Calculated properties

According to r²SCAN, strontium scandium indium antimonide (Sr3ScInSb4) (C2/m) has a V/N of 33.5 Å³ per atom. At the r²SCAN level, Li4MgFe4Co2SiAs5 (Cmm2) shows a V/N of 16.1 Å³ per atom. According to r²SCAN+U, iron zirconium oxide (FeZrO4) (P1) has a V/N of 12.2 Å³ per atom. At the r²SCAN level, rhodium vanadate (P43) shows a V/N of 10.3 Å³ per atom. At the r²SCAN level, V2Pd4Cu (Immm) shows a V/N of 14.1 Å³ per atom. At the r²SCAN+U+rVV10 level, manganese tungsten oxide (Mn2WO7) (Immm) shows a V/N of 11.0 Å³ per atom. According to r²SCAN, zinc gallium titanium oxide (ZnGa2TiO6) (P1) has a V/N of 10.7 Å³ per atom. At the r²SCAN+U+rVV10 level, MoNbO2Br4 (C2/c) shows a V/N of 26.5 Å³ per atom. At the r²SCAN level, BaSr3Pt5 (Cmc21) shows a V/N of 25.7 Å³ per atom. According to r²SCAN, magnesium gallium titanium oxide (MgGa2TiO6) (P2/c) has a V/N of 10.4 Å³ per atom. According to r²SCAN+U, FeSeF7 (Cmc21) has a V/N of 14.5 Å³ per atom. Measurements on AlPO4 (P3121) find a volume of 12.86 Å³/atom (diffraction). At the r²SCAN level, AlPO4 (P21) shows a V/N of 15.3 Å³ per atom. At the r²SCAN+U+rVV10 level, WSeF2 (P2/m) shows a V/N of 22.5 Å³ per atom. According to r²SCAN+rVV10, titanium iridium arsenide (TiIrAs) (Pnma) has a V/N of 15.0 Å³ per atom. Measurements on BeSiN2 (Pna21) find a volume of 8.36 Å³/atom (diffraction). According to r²SCAN, orthorhombic BeSiN2 (Pna21) has a V/N of 8.3 Å³ per atom. At the r²SCAN+rVV10 level, Cs10Rb2TiPb5Sn3S4 (P1) shows a V/N of 43.6 Å³ per atom. At the r²SCAN+U level, Rh4Ga2FeMnO12 (P1) shows a V/N of 10.3 Å³ per atom. At the r²SCAN level, calcium scandium silicide (CaSc2Si2) (P2/c) shows a V/N of 22.0 Å³ per atom. At the r²SCAN level, Ga2Sn2O5 (Pbcn) shows a V/N of 14.3 Å³ per atom. According to r²SCAN, Mn2MgNa2P2H2 (Cmce) has a V/N of 14.8 Å³ per atom. At the r²SCAN level, iron cobalt aluminum germanide (Fe4CoAl4Ge) (P4/m) shows a V/N of 12.2 Å³ per atom. At the r²SCAN level, platinum(II) sulfate (Im-3m) shows a V/N of 20.4 Å³ per atom. According to r²SCAN, intermetallic Co3Ni3Cu (P4/nmm) has a V/N of 10.7 Å³ per atom. According to r²SCAN, Li6O4 (P3112) has a V/N of 9.0 Å³ per atom.